First-principles data

| crystal | symmetry | system | theory | remark | result | experiment |
|---|---|---|---|---|---|---|
| Ti4MoCu3 | P4/mmm | - | r2SCAN | - | net magnetic moment μ 0.28 μ_B/atom | - |
| B3 magnesium selenide | - | -1.5% biaxial strain parallel to (001) | vdW-DF | - | strain energy per atom 1.963 meV per atom; mean biaxial stress (tension positive) -0.756 GPa | - |
| YAu2 | I4/mmm | - | HSE06 | doubtful: it includes the strain energy of another functional's geometry | formation energy -0.90 eV/atom | formation enthalpy = -253.8 kJ/mol (high-temperature direct synthesis calorimetry) |
| In4NP2As | Pm | - | HSE06 | - | volume 23.3 Å³/atom | - |
| TiP2O6F2 | P-3m1 | +0.75% biaxial strain parallel to (0001) | HSE06+D3 | - | frequency of the lowest Γ-point optical mode (negative values denote imaginary frequencies) 39.28 cm⁻¹ | - |
| MgAgCl3 | P-31m | -1.2% biaxial strain in the (11-20) plane | r2SCAN | - | cell parameter a 6.578 Å; c lattice constant 6.030 Å; crystal density 3.469 g/cc; average nearest-neighbor distance 2.494 Å; shortest Cl–X distance (X in the first shell) 2.484 Å; distance from Cl to its farthest first-shell neighbor 2.530 Å | - |
| CuAgHgGeSe3Te | P1 | - | optPBE-vdW | - | DOS near EF (about ±0.4 eV) 0.213 states/eV per atom | - |
| NiPdAu2Sb8 | I4/mmm | - | r2SCAN | - | frequency of the lowest Γ-point optical mode (negative values denote imaginary frequencies) 49.41 cm⁻¹ | - |
| In3GaP3As | Cm | - | PBEsol | - | frequency of the lowest Γ-point optical mode (negative values denote imaginary frequencies) 46.91 cm⁻¹ | - |
| YSc2AlN4 | Cmmm | +3.6% biaxial strain in the (010) plane, other dimensions held | PET-OMat-S (machine-learned potential) | - | strain energy per atom 36.82 meV per atom; mean biaxial stress (tension positive) 12.68 GPa | - |
| Ca2Zn3SSe4 | R3m | - | HSE06 | - | computed minimum direct band gap 2.467 eV | - |
| AlInPSb | Cm | - | BLYP | doubtful: it includes the strain energy of another functional's geometry | mixing enthalpy with respect to Cm Al2PSb and Cm In2PSb 1.579 meV per atom | - |